α-GeTe in R3m; LDA; calculated band gap: 0.36 eV; vs observed: optical gap 0.8 eV (crystalline, approximate absorption edge, probably Burstein-shifted above the true gap)
Bi2InGaO6 in P-6m2; rSCAN; calculated band gap: 1.63 eV
GaAlAsP in Cm, +1.5% uniaxial strain along [100]; PBEsol; calculated band gap: 1.32 eV
rock-salt NaCl in Fm-3m, at 4 GPa; HSE06@PBE; calculated band gap: 7.03 eV; vs observed: NaCl (NaCl structure, Fm-3m) at ambient pressure: band gap 8.6 eV
YCrO3 in R-3c; PBE; calculated band gap: 1.55 eV
NbNO in I41md, +3% biaxial strain in the (001) plane, other dimensions held; PBEsol; calculated band gap: 0.99 eV; vs observed: NbNO (P21/c): band gap 2.1 eV (film)
SnMgO2 in P4mm, at 3 GPa; HSE06; calculated band gap: 1.72 eV
CSi3 in P-4m2, at 9 GPa; PBE; calculated band gap: 0.00 eV
TaNbO5 in Pmn21; PBE; calculated band gap: 2.09 eV
Ag4STe in R-3m; PBE; calculated band gap: 0.00 eV
Sr2ZrHfO6 in P4mm; HSE06@PBE; calculated band gap: 5.32 eV
RbCl in Fm-3m, on the lattice of KCl; GW (G0W0@LDA); calculated band gap: 8.14 eV; vs observed: unstrained RbCl (NaCl type, Fm-3m): band gap 8.2 eV